DFT results

trigonal InAl2Sb3 (space group P3m1, no. 156), at 4.5 GPa by PBEsol -> cell parameter a 4.332 Å, lattice parameter c 10.61 Å, mass per unit volume 5.142 g/cm^3, average distance from each atom to its closest neighbor 2.626 Å, shortest In nearest-neighbour distance 2.708 Å, longest center-to-vertex distance in the In coordination polyhedron 2.742 Å
orthorhombic ordered RuGe0.5Si0.5 (space group Pmn2_1, no. 31) by PBEsol -> cell parameter a 2.974 Å, lattice parameter b 5.861 Å, lattice parameter c 6.370 Å, mass per unit volume 9.058 g/cm^3, average distance from each atom to its closest neighbor 2.455 Å, shortest Ru nearest-neighbour distance 2.436 Å
hexagonal Cu3S2Se (space group P-6m2, no. 187), -1.5% biaxial strain in the (0001) plane by PBEsol -> cell parameter a 3.744 Å, lattice parameter c 16.72 Å, mass per unit volume 5.461 g/cm^3, average distance from each atom to its closest neighbor 2.224 Å, shortest Cu nearest-neighbour distance 2.162 Å, longest center-to-vertex distance in the Cu coordination polyhedron 2.327 Å
orthorhombic NaYVO4 (space group Pbcm, no. 57) by PBE+U -> cell parameter a 11.91 Å, lattice parameter b 5.503 Å, lattice parameter c 5.372 Å
hexagonal TiMoTe4 (space group P-6m2, no. 187), +1.2% biaxial strain in the (0001) plane by rVV10 -> cell parameter a 3.743 Å, lattice parameter c 13.85 Å, mass per unit volume 6.465 g/cm^3, average distance from each atom to its closest neighbor 2.805 Å, shortest Te nearest-neighbour distance 2.798 Å, longest center-to-vertex distance in the Te coordination polyhedron 2.812 Å
tetragonal RuCo2NiSi8 (space group P4/mmm, no. 123) by PBEsol -> cell parameter a 5.346 Å, lattice parameter c 5.531 Å, mass per unit volume 5.276 g/cm^3, average distance from each atom to its closest neighbor 2.317 Å, shortest Co nearest-neighbour distance 2.304 Å, longest center-to-vertex distance in the Co coordination polyhedron 2.304 Å
alpha-quartz silica (space group P3_221, no. 154), +2% uniaxial strain along [11-20] by PBEsol -> cell parameter a 4.977 Å, lattice parameter c 5.443 Å, mass per unit volume 2.537 g/cm^3, average distance from each atom to its closest neighbor 1.621 Å, shortest Si nearest-neighbour distance 1.620 Å, longest center-to-vertex distance in the Si coordination polyhedron 1.625 Å [measured: unstrained SiO2 (P3221): a = 4.914, c = 5.406 Å (diffraction); unstrained SiO2 (β-quartz (low-temperature, trigonal), P3121): density = 2.65 g/cm³ (298 K)]
ScInN2 (space group R-3m), +1% biaxial strain in the (0001) plane by PBE -> cell parameter a 3.319 Å, lattice parameter c 15.68 Å, mass per unit volume 6.254 g/cm^3, average distance from each atom to its closest neighbor 2.300 Å, shortest In nearest-neighbour distance 2.360 Å, longest center-to-vertex distance in the In coordination polyhedron 2.360 Å
trigonal HfSn3S7Se (space group P3m1, no. 156), at 4.5 GPa by PBE+D3(BJ) -> cell parameter a 3.611 Å, lattice parameter c 21.82 Å, mass per unit volume 5.647 g/cm^3, average distance from each atom to its closest neighbor 2.556 Å, shortest Sn nearest-neighbour distance 2.552 Å, longest center-to-vertex distance in the Sn coordination polyhedron 2.653 Å
SnGeS2TeSe, two-dimensional (2D) nanosheet, +2% uniaxial strain in its plane, at right angles to a shortest lattice vector by PBE -> cell parameter a 3.635 Å, lattice parameter b 13.24 Å, average distance from each atom to its closest neighbor 2.582 Å, thickness t measured between outermost atomic centres 3.930 Å, shortest Te nearest-neighbour distance 2.840 Å, longest center-to-vertex distance in the Te coordination polyhedron 2.965 Å
trigonal Si2CGe (space group P3m1, no. 156), at 4 GPa by PBEsol -> cell parameter a 3.347 Å, lattice parameter c 5.933 Å, mass per unit volume 4.062 g/cm^3, average distance from each atom to its closest neighbor 2.012 Å, shortest Ge nearest-neighbour distance 2.266 Å, longest center-to-vertex distance in the Ge coordination polyhedron 2.353 Å
monoclinic InGa5As6 (space group Cm, no. 8) by PBEsol -> cell parameter a 7.022 Å, lattice parameter b 12.16 Å, lattice parameter c 7.022 Å, mass per unit volume 5.362 g/cm^3, average distance from each atom to its closest neighbor 2.462 Å, cell angle beta (conventional cell) 109.5 °
HfTi2VO8 (space group P2) by PBE -> cell parameter a 5.422 Å, lattice parameter b 5.451 Å, lattice parameter c 5.621 Å, mass per unit volume 5.146 g/cm^3, average distance from each atom to its closest neighbor 1.913 Å, cell angle beta (conventional cell) 118.3 °
Bi2RuFeO6 (space group R3), -1% biaxial strain in the (0001) plane by PBEsol -> cell parameter a 5.562 Å, lattice parameter c 13.56 Å, mass per unit volume 9.203 g/cm^3, average distance from each atom to its closest neighbor 2.061 Å, shortest Fe nearest-neighbour distance 1.962 Å, longest center-to-vertex distance in the Fe coordination polyhedron 2.105 Å
tetragonal Co4AgCu3 (space group I4/mmm, no. 139), +1.6% uniaxial strain along [001] by PBE -> cell parameter a 3.536 Å, lattice parameter c 15.72 Å, mass per unit volume 9.027 g/cm^3, average distance from each atom to its closest neighbor 2.500 Å, shortest Cu nearest-neighbour distance 2.500 Å, longest center-to-vertex distance in the Cu coordination polyhedron 2.711 Å
Ni2CuSn (space group F-43m), at 4.5 GPa by r2SCAN -> cell parameter a 5.882 Å, mass per unit volume 9.778 g/cm^3, average distance from each atom to its closest neighbor 2.547 Å, shortest Ni nearest-neighbour distance 2.547 Å, longest center-to-vertex distance in the Ni coordination polyhedron 2.547 Å, ΔV/V0 -2.531 %
monoclinic MnNiB2P2 (space group Pm, no. 6), +1.2% biaxial strain in the (010) plane by PBEsol -> cell parameter a 4.543 Å, lattice parameter b 2.973 Å, lattice parameter c 5.030 Å, mass per unit volume 5.096 g/cm^3, average distance from each atom to its closest neighbor 2.017 Å, shortest P nearest-neighbour distance 1.962 Å
monoclinic FeSnAs2O8 (space group C2/m, no. 12) by PBE+U -> cell parameter a 8.358 Å, lattice parameter b 5.598 Å, lattice parameter c 6.831 Å, cell angle beta (conventional cell) 92.30 °
monoclinic CdMn5Te6 (space group C2/m, no. 12) by PBE -> cell parameter a 13.84 Å, lattice parameter b 4.172 Å, lattice parameter c 10.00 Å, mass per unit volume 6.671 g/cm^3, average distance from each atom to its closest neighbor 2.826 Å, cell angle beta (conventional cell) 96.22 °
trigonal Ta5Cr3Al2C6 (space group P3m1, no. 156) by PBE -> cell parameter a 3.083 Å, lattice parameter c 23.29 Å, mass per unit volume 10.28 g/cm^3, average distance from each atom to its closest neighbor 2.225 Å, shortest Cr nearest-neighbour distance 2.089 Å, longest center-to-vertex distance in the Cr coordination polyhedron 2.132 Å
trigonal In2GaP3 (space group P3m1, no. 156) by PBEsol -> cell parameter a 4.053 Å, lattice parameter c 9.962 Å, mass per unit volume 4.598 g/cm^3, average distance from each atom to its closest neighbor 2.447 Å, shortest P nearest-neighbour distance 2.352 Å, longest center-to-vertex distance in the P coordination polyhedron 2.547 Å
R-Nb2O5 (space group C2/m), -1% biaxial strain in the (001) plane by PBE (remark: doubtful: the pseudopotential, basis or grid may have caused an error) -> cell parameter a 12.78 Å, lattice parameter b 3.796 Å, lattice parameter c 4.069 Å, mass per unit volume 4.474 g/cm^3, average distance from each atom to its closest neighbor 1.839 Å, shortest Nb nearest-neighbour distance 1.752 Å [measured: unstrained Nb2O5 (phase not stated): density = 4.47 g/cm³ (theoretical (fully dense))]
monoclinic HfTi2C3 (space group C2/m, no. 12), -1% uniaxial strain along [100] by PBE -> cell parameter a 10.32 Å, lattice parameter b 3.161 Å, lattice parameter c 8.907 Å, mass per unit volume 7.814 g/cm^3, average distance from each atom to its closest neighbor 2.185 Å, shortest Ti nearest-neighbour distance 2.146 Å
orthorhombic Ba2SnTiO6 (space group Amm2, no. 38) by PBEsol -> cell parameter a 8.036 Å, lattice parameter b 5.768 Å, lattice parameter c 5.792 Å, mass per unit volume 6.645 g/cm^3, average distance from each atom to its closest neighbor 2.118 Å, shortest Sn nearest-neighbour distance 2.040 Å